Compound  Symmetry  Functional  Remark  Highest zone-center phonon frequency [cm-1]  experiment
HfO6Ti2  Pnma, #62  HSE06  without LO-TO splitting  878  -
NaBaHfSbO6  P42/mmc  HSE06  without LO-TO splitting  850  -
La2MoO6  I41/acd, #142  r²SCAN+U  without LO-TO splitting  917  -
La2SiO5  P21/c  r2SCAN  without LO-TO splitting  995  -
O6Pb2TiZr  P4mm, #99  HSE06  without LO-TO splitting  788  -
CaO6Ta2  Pbcn, #60  r2SCAN  without LO-TO splitting  905  -
MgO  P63/mmc, #194  r2SCAN  without LO-TO splitting  718  MgO (rocksalt, Fm-3m): highest zone-centre phonon = 396 cm⁻¹ (single crystal, 300 K, infrared spectroscopic ellipsometry)
GaO6ScTiZn  P-1, #2  r2SCAN  without LO-TO splitting  747  -
NdTbGaAlO6  P21  HSE06  without LO-TO splitting  726  -
BaO6PaTa  Pna21, #33  r2SCAN  without LO-TO splitting  836  -
Ca2ErO6Ta  P21/c, #14  r2SCAN  without LO-TO splitting  796  -
RaHfN2  Pna21  r2SCAN  without LO-TO splitting  838  -
MoO7Te2  Pmn21, #31  r²SCAN+rVV10  without LO-TO splitting  920  -
La2CoHfO6  P21/c  r²SCAN+U+rVV10  without LO-TO splitting  701  -
O4PaY  I41/amd, #141  r2SCAN  without LO-TO splitting  664  -
HfO6Sr2Zr  P21/c, #14  r2SCAN  without LO-TO splitting  801  -
CaO5Zr2  Cmcm, #63  r2SCAN  without LO-TO splitting  719  -
pyrochlore Lu2O7Sn2  -  r2SCAN  without LO-TO splitting  762  -
Ba35O36Zn  P3m1, #156  r²SCAN0  without LO-TO splitting  516  -
Hf2O6Zr  P42/nmc, #137  HSE06  without LO-TO splitting  674  -
La2HfTaO7F  P-1  HSE06  without LO-TO splitting  781  -
orthorhombic LaO4Ta  -  r2SCAN  without LO-TO splitting  828  LaO4Ta (P21/c): highest zone-centre phonon = 832 cm⁻¹ (polycrystal, 97.5% dense, infrared reflectivity fit)
LaO6Sr2Ta  Pc, #7  r2SCAN  without LO-TO splitting  741  -
GeHo2MgO6  Pca21, #29  HSE06  without LO-TO splitting  759  -